GaAlAsSb (space group Pmm2); HSE06@PBE (remark: doubtful: the step to a band edge, which was taken from another method's bands, may not hold here); computed smallest direct gap: 0.768 eV
Al5P2As3 (space group R3m); HSEsol; computed smallest direct gap: 2.869 eV
B20 RuGe; GW (G0W0@PBE) (remark: doubtful: the step to a band edge, which was taken from another method's bands, may not hold here); computed smallest direct gap: 0.450 eV; vs measured: band gap 0.15 eV (B20 cubic, ceramic, electrical resistivity)
BaPbZr2O6 (space group Pmm2); DFT (PBEsol); computed smallest direct gap: 3.532 eV
SnGeSi4N8 (space group Pm), +3% uniaxial strain along [001], other dimensions held; HSE06@PBE; computed smallest direct gap: 3.945 eV
Zr2SnSiO8 (space group I-4m2), +1% biaxial strain in the (001) plane; HSE06@PBE; computed smallest direct gap: 5.144 eV
CsNaSe (space group F-43m); PBE+D3(BJ)+SOC; computed smallest direct gap: 2.050 eV
CdZnSeTe (space group P3m1), +2.25% biaxial strain in the (11-20) plane, other dimensions held; DFT-LDA; computed smallest direct gap: 0.489 eV
LiF; GW (G0W0@LDA); computed smallest direct gap: 14.08 eV; vs measured: band gap 13.6 eV (direct, at zone centre)
Ba2HfPbO6 (space group P4/mmm); HSE06@PBE; computed smallest direct gap: 1.758 eV
tetragonal NaAlH4, -4.5% biaxial strain in the (001) plane, other dimensions held; DFT (r2SCAN); computed smallest direct gap: 5.232 eV
SrBaHf2O6 (space group P4/mmm); GW (G0W0@PBE); computed smallest direct gap: 5.435 eV
Zn2Sc3AlO8 (space group R-3m), +2% biaxial strain in the (0001) plane, other dimensions held; DFT (PBEsol); computed smallest direct gap: 2.919 eV
ZrSSe (space group P3m1), +2.4% uniaxial strain along [11-20], other dimensions held; DFT (PBE); computed smallest direct gap: 1.079 eV
Cs4PtPdF12 (space group R-3m); SCAN; computed smallest direct gap: 2.186 eV
BaPbHf2O6 (space group Pmm2); PBE0@PBE; computed smallest direct gap: 5.756 eV
K3Cl2Br (space group P-6m2); HSE06@PBE; computed smallest direct gap: 5.431 eV
Sr2HfZrO6 (space group Amm2); rVV10; computed smallest direct gap: 3.857 eV
S (space group P3221), +1.5% biaxial strain in the (0001) plane, other dimensions held; PBEsol+D3; computed smallest direct gap: 1.671 eV
CsKMgSe2 (space group P-4m2), at 3 GPa; HSE06@PBE; computed smallest direct gap: 3.019 eV
h-BN (space group P63/mmc), at 3 GPa; HSE06@PBE; computed smallest direct gap: 4.565 eV; vs measured: BN (hexagonal layered, P63/mmc): smallest direct gap 6.36 eV (film, 300 K, photocurrent excitation spectroscopy)
Al4PAs3 (space group Amm2), -1.6% biaxial strain in the (001) plane; hybrid DFT (HSE06); computed smallest direct gap: 2.199 eV
SiO2 (space group C2/c), -2.25% uniaxial strain along [100], other dimensions held; PW91; computed smallest direct gap: 5.980 eV; vs measured: unstrained SiO2 (P42/mnm): optical gap 8.75 eV (single crystal, 290 K, optical absorption threshold)
cubic perovskite LaAlO3; PBEsol+D4; computed smallest direct gap: 3.539 eV; vs measured: LaAlO3 (R-3c): band gap 5.6 eV (single crystal, optical measurement)